Calculated properties

| Compound | Symmetry | Case | Theory | Remark | Result | experiment |
|---|---|---|---|---|---|---|
| rhombohedral Ag2 Au1 Co1 | No. 160 | - | PBEsol | - | net moment 0.43 μB per atom | - |
| trigonal C3 Ta1 Ti1 W1 | No. 156 | - | PBEsol | - | lowest optical phonon at the zone centre (negative if imaginary) 95.45 cm⁻¹ | - |
| tetragonal Pd5 Pt1 V2 | No. 139 | - | r2SCAN | not the ground state; without LO-TO splitting | top optical phonon 246 cm⁻¹ | - |
| trigonal Al2 Cd2 Se3 Te2 | No. 164 | same cell size and shape as Mg2Al2Se3Te2 | rVV10 | - | lowest optical phonon at the zone centre (negative if imaginary) 28.08 cm⁻¹ | - |
| Ga3AlAsSb3 | Pmm2 | - | r2SCAN | - | mean electron mass 0.13 electron masses | - |
| orthorhombic Al7 Ga1 N8 | No. 65 | +2% (001) biaxial strain, out-of-plane dimension fixed | r2SCAN | - | energy relative to the unstrained cell 14.32 meV/atom; mean in-plane stress, positive in tension 13.42 GPa | - |
| orthorhombic Ag1 Ba1 Pd1 Sr1 | No. 38 | - | PBEsol | - | energy of formation -0.39 eV per atom | - |
| LuZnAsO | P4/nmm | - | r2SCAN | - | mean electron mass 0.28 electron masses | - |
| monoclinic Cs4 Pt2 S2 Se1 Te1 | No. 8 | - | LDA | - | bulk modulus 35 GPa | - |
| RuAl | P4/mmm | - | HSE12s | - | calculated band gap 0.00 eV | RuAl (Pm-3m): band gap = 0 eV (metallic, no gap) |
| monoclinic Pt3 Ti8 Zn1 | No. 12 | - | SOGGA | - | energy of formation -0.57 eV per atom | - |
| Ti5In | P4/mmm | - | r2SCAN+SOC | - | density of states within about 0.2 eV of the Fermi level 1.143 states/eV per atom | - |